Calculated properties

DFT-PBEsol gives Ti3HfCN3 (space group #160) (ε_biax = +4.5% in the (0001) plane) a calculated band gap of 0.00 eV.

DFT-r2SCAN gives ordered Zr0.5Ti0.5MoSi2 (space group #25) a density of states within about 0.2 eV of the Fermi level of 0.528 states/eV per atom.

DFT-PBEsol predicts that ordered Mg0.5Cd0.5SnO3 (space group #146) (ε_biax = -0.5% in the (0001) plane) has a strain normal to the (0001) plane of 0.458 %.

DFT-PBEsol predicts that Ni4Cd3Ge3 (space group #10) has a shortest distance from Cd to its first shell of neighbours of 2.573 Å and a longest distance from Cd to its first shell of neighbours of 3.121 Å.

r2SCAN+D3(BJ) gives Sn4S2Se3Te3 (space group P3m1) an energy of formation of -0.31 eV/atom.

MACE-MPA-0 (machine-learned potential) gives CsPbClI2 (space group #123) a volume of 47.6 Å³/atom.

DFT-r2SCAN predicts that ZrS2 (space group #29) (+1.5% [100] uniaxial strain, lateral dimensions fixed) has a hole mass (harmonic mean over directions) of 0.408 m_e, an energy relative to the unstrained cell of 2.675 meV/atom and a uniaxial stress, positive in tension of 2.793 GPa.

DFT-PBE gives SmNi3Ga2 (space group #189) a volume of 15.4 Å³/atom.

DFT (LDA) gives Cd4Hg2SeTe5 (space group #156) (remark: doubtful: it includes the strain energy of another functional's geometry) an energy of formation of -0.19 eV/atom.

DFT-PBE gives Pb2Si (space group #44) (+1.5% strain applied along the [100] axis) a volume of 35.0 Å³/atom.

GFN1-xTB (tight binding) gives Mo3ReS6Se2 (space group #156) (ε_biax = +1.5% in the (0001) plane) (remark: doubtful: it relaxed to a cell whose proportions differ from the given one's by over 8%) a density of states within about 0.4 eV of the Fermi level of 0.251 states/eV per atom, an energy relative to the unstrained cell of 4.349 meV/atom and a mean in-plane stress, positive in tension of 2.564 GPa.

DFT (LDA) gives SrGa4 (space group #139) a volume of 19.7 Å³/atom. Measurements on it find a volume of 21.22 Å³/atom (120 K, diffraction).

PET-MAD-S 1.6 (machine-learned potential) gives Ba2HfZrO6 (space group P4/mmm) an elastic constant C44 of 90.79 GPa.

SevenNet-0 (machine-learned potential) predicts that NiRhCo (space group #156) has a shear modulus (Hill average) of 71.34 GPa, a Young's modulus (Hill average) of 194.6 GPa, an elastic constant C11 of 370.9 GPa, an elastic constant C12 of 195.8 GPa, an elastic constant C13 of 151.5 GPa and an elastic constant C33 of 403.0 GPa.

PET-OMat-S (machine-learned potential) predicts that SrTi2GeO6 (space group #123) has a volume of 12.0 Å³/atom.

PBE+U gives rutile NiF2 (space group P42/mnm) a mean electron mass of 0.48 m_e.

BLYP gives CuZnO2 (space group #8) (remark: doubtful: it includes the strain energy of another functional's geometry) an energy of formation of -1.16 eV/atom.

DFT-r2SCAN predicts that Cu2ZnSnSe4 (space group #38) has a volume of 23.2 Å³/atom. When Cu2ZnSnSe4 (I-42m) is measured, the volume is 22.93 Å³/atom (diffraction).

DFT-r2SCAN gives Hf4ZrN5 (space group I4/mmm) a lattice constant a of 3.198 Å, a lattice constant c of 22.68 Å, a density of 12.53 g/cm³, a mean distance to the nearest neighbour of 2.251 Å, a shortest distance from Hf to its first shell of neighbours of 2.244 Å and a longest distance from Hf to its first shell of neighbours of 2.272 Å.

PET-OMat-S (machine-learned potential) gives FeCu3 (space group #123) (ε_biax = +1.2% in the (001) plane) (remark: doubtful) an energy relative to the unstrained cell of 0.838 meV/atom and a mean in-plane stress, positive in tension of 0.863 GPa.

DFT-r2SCAN gives Ga2AlN3 (space group #186) an energy of formation of -1.01 eV/atom.

DFT-PBE predicts that V3Cr6Co3C2 (space group #44) has a net moment of 0.00 μB/atom.

PBE+U predicts that GdRu2Al10 (space group #63) has a volume of 16.5 Å³/atom.

DFT-r2SCAN predicts that GeSiN2O (space group #8) has a hole mass (harmonic mean over directions) of 1.774 m_e.

DFT-PBEsol predicts that ordered In0.8Al0.2Sb (space group #160) has a calculated band gap of 0.00 eV.

GW (G0W0@PBE) gives ordered GaSb0.25P0.75 (space group #215) a calculated smallest direct gap of 0.968 eV.

DFT (LDA) gives PdP2 (space group #15) (ε_biax = +0.5% in the (001) plane) a volume of 16.2 Å³/atom.

DFT-PBE gives Be8FeSi4 (space group C2/m) a net moment of 0.00 μB/atom.

HSE06@PBE predicts that ordered In0.5Ga0.5S (space group #160) (keeping the InGaSe2 lattice) has a calculated smallest direct gap of 1.034 eV.

DFT-PBE predicts that WO3 (space group #63) (-2% strain applied along the [100] axis) has a lattice constant a of 5.408 Å, a lattice constant b of 5.604 Å, a lattice constant c of 7.515 Å, a density of 6.761 g/cm³, a longest distance from O to its first shell of neighbours of 1.907 Å and a mean transverse strain of 0.601 %. Experiment gives unstrained WO3 (monoclinic, P21/c) a density of 7.2 g/cm³.

WC predicts that ideal beta-cristobalite GeO2 (P = 1.5 GPa) has a mean electron mass of 0.31 m_e.

PBE+U gives EuHg2O2F2 (space group #127) a largest spin moment on one atom of 6.670 μB.